Calculated properties

[GGA-PBEsol] V4Mo in R-3m, at 4 GPa (remark: without LO-TO splitting): top optical phonon = 276 cm⁻¹
[GGA-PBEsol] CoNiGa2Ge2 in P-4m2: volume = 14 Å³ per atom
[TM] CuSiS3 in Pmma (remark: doubtful: it includes the strain energy of another functional's geometry): energy of formation = -0.4 eV per atom
[PET-OMat-S+D3(BJ) (machine-learned potential)] ordered LiIn0.5Ga0.5Se2 in I-4: lowest optical phonon at the zone centre (negative if imaginary) = 62.36 cm⁻¹
[PBEsol+D3(BJ)] LiInS2 in P-4m2: hole mass (harmonic mean over directions) = 0.543 m_e
[r²SCAN] CoSnSb in F-43m: density = 8.392 g/cm³, mean distance to the nearest neighbour = 2.680 Å, lattice constant a = 6.188 Å, mean distance from the Co site to its 8 nearest neighbours = 2.680 Å
[GGA-PBEsol] CsZnAs in P-6m2: lowest optical phonon at the zone centre (negative if imaginary) = 60.80 cm⁻¹
[HSE] HfTi2N2 in Immm, at 10 GPa (remark: without LO-TO splitting): top optical phonon = 674 cm⁻¹
[BEEF-vdW] AuGeP in R3m: energy of formation = -0.1 eV per atom
[r²SCAN] LaCoAs in I4_1md: lowest optical phonon at the zone centre (negative if imaginary) = 85.97 cm⁻¹
[r²SCAN+D3(BJ)] ordered AlSiAs0.25P0.75 in Cm: energy of formation = -0.4 eV per atom
[PET-OMat-S (machine-learned potential)] LiAgAl2TeSe3 in Cm: bulk modulus = 42 GPa
[HSE] TiSe2 in Fd-3m, on the lattice of TiS2: lowest optical phonon at the zone centre (negative if imaginary) = 69.73 cm⁻¹
[r²SCAN+SOC] CaFe2As2 in P-3m1 (remark: not the ground state): density of states within about 0.2 eV of the Fermi level = 0.538 states/eV per atom, largest spin moment on one atom = 2.984 μB, largest orbital moment on one atom, in size = 0.061 μB [measured: CaFe2As2 (orthorhombic low-temperature phase, Fmmm): ordered moment = 0.8 μB (single crystal, for Fe, neutron diffraction)]
[r²SCAN+SOC] YGaN2 in R3m (remark: doubtful): hole mass (harmonic mean over directions) = 1.774 m_e
[PBEsol+D3(BJ)] AsSI in P21/m: hole mass (harmonic mean over directions) = 0.551 m_e